First-principles data

In experiments on AgBiP2S6 (P-1), a = 6.383, b = 7.144, c = 9.537 Å (single crystal, 298 K, single-crystal X-ray diffraction, on the paper's own axes). Within LDA, AgBiP2S6 (P-1) is found to have an a-axis lattice constant of 6.265 Å, a unit-cell parameter b of 7.043 Å, a lattice constant c of 9.447 Å, a unit-cell parameter α of 92.23 deg, a unit cell parameter beta of 91.32 deg and a unit-cell parameter γ of 96.12 deg.
As measured, Na2MoO4 (Fd-3m) has a = 9.12 Å (spinel). Na2MoO4 (Fd-3m) was studied in rev-vdW-DF2, where its a-axis lattice constant equals 9.118 Å.
When BaO8SeV2 (Pnma) is measured, a = 13.929, b = 5.379, c = 8.985 Å (296 K, diffraction, on the paper's own axes). Within r2SCAN+rVV10, BaO8SeV2 (Pnma) is found to have an a-axis lattice constant of 13.845 Å, a unit-cell parameter b of 5.355 Å and a lattice constant c of 8.909 Å.
In the lab, K2AgVS4 (Fddd) shows a = 5.807, b = 12.939, c = 22.296 Å (diffraction, on the paper's own axes). K2AgVS4 (Fddd) was studied in HSE06, where its a-axis lattice constant equals 5.841 Å, its unit-cell parameter b equals 13.173 Å and its lattice constant c equals 22.537 Å.
In experiments on Dy2S3 (Pnma), a = 10.624, b = 3.866, c = 10.444 Å (X-ray diffraction, on the paper's own axes). Within PBE0, α-dysprosium sesquisulfide is found to have an a-axis lattice constant of 7.288 Å, a unit-cell parameter b of 3.873 Å and a lattice constant c of 15.131 Å.
Experimentally, LaN (Fm-3m) has a = 5.301 Å (NaCl type). Within r2SCAN+D3, rock-salt LaN (Fm-3m) is found to have an a-axis lattice constant of 5.287 Å.
When MnP4 (P-1) is measured, a = 5.861, b = 5.104, c = 5.836 Å (diffraction, on the paper's own axes). 2-manganese tetraphosphide was studied in HSE06+D3, where its a-axis lattice constant equals 5.011 Å, its unit-cell parameter b equals 5.707 Å, its lattice constant c equals 5.757 Å, its unit-cell parameter α equals 107.50 deg, its unit cell parameter beta equals 115.97 deg and its unit-cell parameter γ equals 93.92 deg.
When IrSi3 (P63mc) is measured, a = 4.354, c = 6.628 Å (hexagonal IrSi3 type, powder). Within revTPSS, iridium trisilicide (P63mc) is found to have an a-axis lattice constant of 4.744 Å and a lattice constant c of 6.205 Å.
Within B3LYP, Li2MoO6Te (P21/c) is found to have an a-axis lattice constant of 5.424 Å, a unit-cell parameter b of 13.426 Å, a lattice constant c of 8.494 Å and a unit cell parameter beta of 124.36 deg.
Experiment gives CuInSe2 (I-42d) a = 5.785, c = 11.57 Å (chalcopyrite, 298 K). Within r2SCAN+rVV10, α-copper indium selenide is found to have an a-axis lattice constant of 5.773 Å and a lattice constant c of 11.622 Å.
Within PBEsol, W5B21 (P63/m) is found to have an a-axis lattice constant of 8.959 Å and a lattice constant c of 6.310 Å.
In the lab, CdIn2Te4 (I-4) shows a = 6.19 Å. Within r2SCAN+D3, defect chalcopyrite cadmium indium telluride (I-4) is found to have an a-axis lattice constant of 6.299 Å and a lattice constant c of 12.485 Å.